PBE predicts that B3 ZnO (+2% isotropic strain within the (111) plane) has a lowest zone-center optical phonon frequency (negative if imaginary) of 340.6 cm⁻¹. r²SCAN gives YSc2F9 (Cmmm) a calculated Eg (direct) of 7.235 eV. MACE-MPA-0 (machine-learned potential) predicts that ZrW (Cmmm) has an average volume per atom of 18.8 Å³ per atom. PET-MAD-S 1.6 (machine-learned potential) predicts that In2GaP3 (Imm2) has an average volume per atom of 23.8 Å³ per atom. SevenNet-0 (machine-learned potential) predicts that WCu (R-3m) (-0.75% isotropic strain within the (0001) plane) has an average volume per atom of 14.5 Å³ per atom. PBEsol gives LaLuGa2S6 (P4/mmm) an electronic density of states near the Fermi level (within about 0.2 eV) of 0.244 states/eV per atom. MACE-MPA-0 (machine-learned potential) predicts that Ni3Zn3Pb2 (Pmm2) has an average volume per atom of 17.3 Å³ per atom. Experiment gives unstrained CdTe (F-43m) a volume of 34.01 Å³/atom (diffraction). bond-order (force field) predicts that CdTe (-1% isotropic strain within the (111) plane) has an average volume per atom of 33.7 Å³ per atom.